Computed values

1. tetragonal ordered Cs₀.₅Rb₀.₅ZnBi (P4mm): r²SCAN (remark: without LO-TO splitting) highest Γ-point phonon frequency 150 1/cm
2. Al6PAs5 (P-4m2): GFN1-xTB (tight binding) (remark: without LO-TO splitting) highest Γ-point phonon frequency 413 1/cm
3. monoclinic TaPt₅ (C2/m), +3% (001) biaxial strain: MACE-MPA-0 (machine-learned potential) (remark: without LO-TO splitting) highest Γ-point phonon frequency 163 1/cm
4. monoclinic TiTa₂VC₂ (Pm): GGA-PBEsol (remark: without LO-TO splitting) highest Γ-point phonon frequency 756 1/cm
5. monoclinic Ta₂CrMn₂Re (C2/m): PET-OMat-S (machine-learned potential) (remark: without LO-TO splitting) highest Γ-point phonon frequency 335 1/cm
6. monoclinic Rh₂CoNi (C2/m): r²SCAN (remark: without LO-TO splitting) highest Γ-point phonon frequency 253 1/cm
7. rhombohedral potassium niobate, uniaxial [11̄00] strain of +1.5%, laterally clamped: r²SCAN (remark: without LO-TO splitting) highest Γ-point phonon frequency 592 1/cm; vs experimental value: unstrained KNbO3 (R3m): highest zone-centre phonon 600 cm⁻¹ (A1(TO) frequency)
8. cubic Lu₃Al (Pm3̄m): r²SCAN (remark: without LO-TO splitting) highest Γ-point phonon frequency 194 1/cm